DFT results

Sc3LaB [Pm-3m] by DFT (PBE) -> DOS near EF (about ±0.2 eV) 1.386 states/eV per atom
ScAg [Pm-3m], constrained to the LaAg lattice by r2SCAN+rVV10 (remark: without LO-TO splitting) -> ω_max(Γ) 59 cm^-1
PtIrSi2 [P2_1/m] by DFT (LDA) -> DOS near EF (about ±0.2 eV) 0.139 states/eV per atom
WMoS2Se2 [P-6m2], +3.6% (0001) biaxial strain by PBE+D3(BJ) -> strain along the (0001) plane normal -1.300 %
Fe2P [P4/nmm] by DFT (PBEsol) -> DOS near EF (about ±0.2 eV) 0.984 states/eV per atom, spin polarization ratio near the Fermi energy -57.50 %, maximum spin magnetic moment on a single atom 1.724 Bohr magnetons [measured: Fe2P (P-62m): ordered moment = 0.92 μB (single crystal, for Fe, 77 K, polarized neutron diffraction at liquid-nitrogen temperature)]
BiSb [P63mc] by DFT (PBEsol) (remark: doubtful: it includes the strain energy of another functional's geometry) -> relative energy vs. the R3m polymorph 173.7 meV atom⁻¹
SnSi3O8 [C2] by DFT (PBE) (remark: without LO-TO splitting) -> ω_max(Γ) 1155 cm^-1
WNbS2Se2 [P3m1] by WC -> DOS near EF (about ±0.2 eV) 0.467 states/eV per atom
Ba2CaAs2 [Cmc2_1], +1.2% (001) biaxial strain by PET-MAD-S 1.6 (machine-learned potential) -> mean atomic volume 37 Å3/atom
PbSrTa2O6 [P4/mmm], +0.75% (110) biaxial strain by DFT (r2SCAN) -> a-axis length 4.035 angstrom, lattice constant c 8.170 angstrom, theoretical density 9.397 g/cm^3, average nearest-neighbour interatomic distance 2.184 angstrom, minimum first-shell distance around O 2.018 angstrom, first-shell O bond distance (max.) 2.066 angstrom
MoSeTe [Pm], -0.8% biaxial strain in the (001) plane by rev-vdW-DF2 -> mean atomic volume 23 Å3/atom
W2TiMoSe8 [Pmm2], at 0.5 GPa by DFT (r2SCAN) -> DOS near EF (about ±0.4 eV) 0.247 states/eV per atom
ordered Sn0.0625Ge0.0625Si0.875 [P-42m], +0.8% (001) biaxial strain by DFT (PBE) -> strain along the (001) plane normal -0.597 %
Cd2ZnF6 [Immm], at 3 GPa by DFT (LDA) (remark: doubtful) -> hole conductivity effective mass (directional harmonic mean) 3.376 m₀
InAl2As3 [P3m1] by GW (G0W0 from LDA) -> calculated Eg^dir 1.382 eV
ζ′-Ag2Ga, +0.5% (0001) biaxial strain by PET-OMat-S (machine-learned potential) -> mean atomic volume 17 Å3/atom